DFT-HSE06 predicts that AsGeSbSe$_{4}$ [R3m] has a calculated min. direct gap of 0.53 eV. HSE06+D3 predicts that BrSY [Pmmn] has a calculated min. direct gap of 3.79 eV, a density of 3.98 g/cc and an energy relative to competing phases of 20 meV atom⁻¹. Experiment gives it a density of 3.79 g/cm³ (FeOCl type, X-ray density). DFT-HSE06 gives Al$_{3}$Sb$_{3}$Se$_{2}$Zn$_{2}$ [R3m] a calculated min. direct gap of 0.89 eV, a density of 4.50 g/cc and an energy relative to competing phases of 33 meV atom⁻¹. r2SCAN+rVV10 gives I$_{6}$SrTl$_{4}$ [P4/mnc] a calculated min. direct gap of 2.30 eV. DFT-HSE06 gives NaNH2 [Pmmn] a calculated min. direct gap of 3.29 eV. DFT-HSE06 gives MoP$_{2}$Se$_{2}$ [P6$_{3}$/mmc] a calculated min. direct gap of 1.75 eV. vdW-DF-cx predicts that AuCl [I41/amd] has a calculated min. direct gap of 1.43 eV. DFT-HSE06 gives InN$_{4}$TaZr [Ima2] a calculated min. direct gap of 1.79 eV. DFT-HSE06 predicts that CrISe [P4$_{2}$/mmc] has a calculated min. direct gap of 0.54 eV. PBE0 gives AsBiCsF$_{7}$ [P1] a calculated min. direct gap of 6.47 eV and a density of 4.44 g/cc. DFT-HSE06 gives Br$_{2}$ClI [Pmma] a calculated min. direct gap of 2.05 eV. DFT-r2SCAN gives HMgN [P3m1] a calculated min. direct gap of 2.94 eV. r2SCAN+rVV10 predicts that HI$_{2}$Sc [Immm] has a calculated min. direct gap of 2.23 eV. DFT-HSE06 gives K$_{3}$Na$_{2}$P$_{3}$Th [C2/m] a calculated min. direct gap of 1.99 eV. DFT-HSE06 gives GeO$_{4}$Po [I4$_{1}$/a] a calculated min. direct gap of 4.47 eV. DFT-HSE06 gives BiNbO$_{4}$ [C2/c] a calculated min. direct gap of 3.81 eV and a calculated electronic band gap E$_{g}$ with SOC included of 3.43 eV. In the lab, BiNbO4 (phase not stated) shows a band gap of 3.5 eV. In the lab, BiNbO4 (P-1) shows an optical gap of 3.36 eV (at an unstated temperature, by diffuse reflectance, on a polycrystal).